Formula  Space group  Theory  Remark  Atomic volume [Å^3/atom]  experiment
sodium thiochromite  #164  PBEsol  -  17.5  NaCrS2 (R-3m): volume = 17.77 Å³/atom (300 K, diffraction)
AlBNP  #25  PET-OMat-S (machine-learned potential)  doubtful: it relaxed to a cell whose proportions differ from the given one's by over 8%  11.4  -